First-principles data

DFT-r2SCAN gives burnt lime (CaO) (space group Fm-3m, No. 225) (remark: a coarse k-mesh leaves it low) an electronic contribution to the dielectric constant of 3.5. Experimentally, CaO (rock-salt, Fm-3m) has an electronic permittivity of 3.3.

DFT-r2SCAN gives ZnSe (space group F-43m) (remark: a coarse k-mesh leaves it low) an electronic contribution to the dielectric constant of 6.3. In experiments on it, the electronic permittivity is 6.2.